ordered W0.5Mo0.5Te2 in P-6m2, no. 187, under biaxial strain of -1% in the (0001) plane by LDA → strain energy per atom 2.732 meV atom⁻¹, average in-plane stress (tensile positive) -1.773 GPa
V3Fe3Sn2 in P-6m2, no. 187, +4.5% axial strain in the [0001] direction by PBE → mean ε_trans -1.127 %
ordered NbAs0.5P0.5 in Imm2, no. 44 by RPBE (remark: doubtful) → electronic density of states near the Fermi level (within about 0.2 eV) 0.201 states/eV per atom
AgTe in F-43m, no. 216 by LDA → electronic density of states near the Fermi level (within about 0.2 eV) 0.753 states/eV per atom, Fermi-surface average of vF 6.340 10⁵ m/s
LiNO3 in R3m, no. 160 by rVV10 (remark: doubtful) → me* 2.44 m₀
CsPbBrCl2 perovskite in P4/mmm, no. 123 by PBEsol → mass density 4.393 g/cm^3, average nearest-neighbour interatomic distance 3.065 Å, cell parameter a 5.606 Å, unit cell dimension c 5.905 Å, average nearest-neighbor distance at the 6-coordinate Pb site 2.853 Å
GaBO2S in Ima2 by HSE06@PBE → calculated Eg^dir 3.385 eV
Mg2GeSnO6 in Cc, no. 9, under biaxial strain of +0.5% in the (100) plane by PBE → mh* (harmonic average over directions) 5.320 m₀, strain energy per atom 0.179 meV atom⁻¹, average in-plane stress (tensile positive) 0.679 GPa
CsCl-type CoSi, in the CoAl lattice by LDA → electronic density of states near the Fermi level (within about 0.2 eV) 0.987 states/eV per atom, Fermi-surface average of vF 2.595 10⁵ m/s, spin polarisation near the Fermi level -43.10 %, max. atomic spin moment ms 0.376 Bohr magnetons, Voigt–Reuss–Hill shear modulus 28.21 GPa, Young's modulus E in the Hill approximation 80.29 GPa
ZrN in P63/mmc, -1.5% biaxial strain in the (11-20) plane, other dimensions held by WC → electronic density of states near the Fermi level (within about 0.2 eV) 0.258 states/eV per atom
Ni in Fm-3m, no. 225, -2.25% axial strain in the [110] direction by PET-OMat-S (machine-learned potential) → average volume per atom 10.7 Å³ per atom; vs experiment: unstrained Ni (Fm-3m): volume = 10.94 Å³/atom (293 K, diffraction)
Sr2TiIrS6 in I4/m, no. 87 by MACE-MPA-0 (machine-learned potential) → bulk elastic modulus 80 GPa
Ge2N2O in Cmc21, -1% uniaxial strain along [001] by vdW-DF-C09 → me* 0.32 m₀
La2FeCoO6 in P2_1/c, no. 14 by PBE+U → average volume per atom 12.3 Å³ per atom
CdFeTi2O6 in Pmc2_1, no. 26 by PBE+U → net magnetic moment μ 0.00 μB/atom
diamond (C) by rev-vdW-DF2 → average volume per atom 5.7 Å³ per atom; vs experiment: volume = 5.67 Å³/atom (283 K, diffraction)